{"formula": "BiRhSr(010) surface", "sg": "P21/m", "case": "slab thickness = 11.3 Å", "xc": "PBEsol", "surface energy γ [J/m²]": 0.9}
{"formula": "PtSr2NSb", "sg": "P4/mmm", "case": "neutral N vacancy (V_N), calculated in a cell of 30 atoms", "xc": "LDA", "N(E) within ~0.4 eV of EF [states/eV per atom]": 0.393}
{"formula": "AuRhFe2", "sg": "P4/mmm", "xc": "HSE06", "N(E) within ~0.4 eV of EF [states/eV per atom]": 0.404, "electron spin polarization in an energy window around EF [%]": -55.49, "largest on-site spin moment [μB]": 3.429}
{"formula": "lithium ytterbium oxide (LiYbO2)", "case": "thin (001)-oriented layer, roughly 7 angstroms thick", "xc": "PBEsol", "remark": "4f levels left out", "IP [eV]": 4.6}
{"formula": "Sn4Cu3AgCa2", "sg": "C222", "case": "Y atom occupying a Ca lattice site (Y_Ca), substitution level 1/6", "xc": "PBEsol", "ΔE_sub [eV]": -0.3}
{"formula": "Cs2GeAs2", "sg": "Ibam", "case": "neutral Cs vacancy (V_Cs), 30-atom cell, μi = μi(pure element)", "xc": "MS0", "remark": "doubtful: it includes the strain energy of another functional's geometry", "E_form [eV]": 2.0}
{"formula": "Sc5GeS5", "sg": "C2/m", "case": "(100) surface, 11.0 Å film", "xc": "r²SCAN+D3(BJ)-ATM", "N(E) within ~0.2 eV of EF [states/eV per atom]": 0.378}
{"formula": "ordered Ge2.5Si2.5C", "sg": "P1", "case": "As atom occupying a Si lattice site (As_Si) (site 5 of 5), substitution level 1/10", "xc": "vdW-DF2", "N(E) within ~0.4 eV of EF [states/eV per atom]": 0.185}
{"formula": "Pt2FeTi", "sg": "I4/mmm", "xc": "r2SCAN", "net magnetic moment μ [μB per atom]": 0.7}
{"formula": "Ga2AgSe4", "sg": "P-42m", "case": "Li atom occupying an Ag lattice site (Li_Ag), substitution level 1/4", "xc": "r²SCAN+rVV10", "ΔE_sub [eV]": -1.8}
{"formula": "Ga2AlN3", "sg": "Pm", "case": "neutral Ga vacancy (site 1 of 4), 48-atom cell", "xc": "HSE06", "computed largest spacing between adjacent energy levels near the Fermi level [eV]": 1.462, "computed HOMO-LUMO energy gap ΔEHL [eV]": 0.870, "net spin magnetization integrated over the cell [μB]": 3, "largest on-site spin moment [μB]": 0.625, "measured": "Ga2AlN3 (alloy, P63mc): band gap = 4.09 eV (film, photoluminescence peak)"}
{"formula": "BaMg6Ag2", "sg": "P4/mmm", "case": "In substituting for Mg (site 2 of 3), 8.33% In", "xc": "r2SCAN", "remark": "doubtful: the k-mesh, or the interpolation on it, may be too coarse", "unit-cell edge length a [angstrom]": 4.530, "lattice parameter c [angstrom]": 10.89}
{"formula": "Ag2CuSbTe4", "sg": "I-42m", "case": "(100) surface, 6.2 Å film", "xc": "PBEsol", "E_vac − EF [eV]": 5.0}
{"formula": "HfTl2Se3(010) surface", "sg": "P21/m", "case": "slab thickness = 5.9 Å", "xc": "r2SCAN", "E_vac − E_CBM [eV]": 3.8}
{"formula": "Cs5AuO2Se", "sg": "P4/mmm", "case": "neutral Se-on-Au antisite, 36-atom cell", "xc": "r2SCAN", "net spin magnetization integrated over the cell [μB]": 1, "largest on-site spin moment [μB]": 0.259}
{"formula": "Ga2Sc6N", "sg": "Fm-3m", "xc": "PBEsol", "ΔEf [eV/atom]": -0.8}
{"formula": "MoNi5", "sg": "Cmmm", "case": "Pd substituting for Ni (site 3 of 3), 1 in 30", "xc": "r²SCAN+rVV10", "N(E) within ~0.4 eV of EF [states/eV per atom]": 1.022}
{"formula": "VTlCs2F6", "case": "thin (110)-oriented layer, about 13 Å thick, with chlorine in place of the outermost fluorine", "xc": "r2SCAN", "E_vac − E_CBM [eV]": 4.4}
{"formula": "niobium(II) oxide (NbO)", "case": "thin (110)-oriented layer, about 10 Å thick, with tantalum in place of the outermost niobium", "xc": "PBEsol", "N(E) within ~0.2 eV of EF [states/eV per atom]": 0.598}
{"formula": "In3MoZr4", "sg": "P4/mmm", "case": "neutral In vacancy (V_In) (13-fold site), 32-atom cell, μi = μi(pure element)", "xc": "r²SCAN+D3(BJ)", "E_form [eV]": 1.9}
{"formula": "Fr2Se3(110) surface", "sg": "Cmc21", "case": "slab thickness = 6.5 Å", "xc": "HSE06", "computed smallest direct gap [eV]": 2.382}
{"formula": "Ga2BaSi2", "sg": "Cmcm", "case": "neutral Si vacancy (V_Si), calculated in a cell of 30 atoms", "xc": "HSE06", "N(E) within ~0.4 eV of EF [states/eV per atom]": 0.216}
{"formula": "ordered Cd0.2Hg0.4Zn0.4S", "sg": "R3m", "xc": "PBEsol", "isotropic shear modulus μ (Hill approximation) [GPa]": 20.75, "isotropic Young's modulus in the Voigt–Reuss–Hill (VRH) scheme [GPa]": 56.27, "elastic stiffness constant C11 [GPa]": 88.77, "elastic stiffness constant C12 [GPa]": 49.75, "elastic stiffness constant C13 [GPa]": 48.00}
{"formula": "Ir3RuO8", "sg": "Immm", "case": "neutral O vacancy (V_O) (site 1 of 3), calculated in a cell of 24 atoms", "xc": "r2SCAN", "N(E) within ~0.4 eV of EF [states/eV per atom]": 0.476}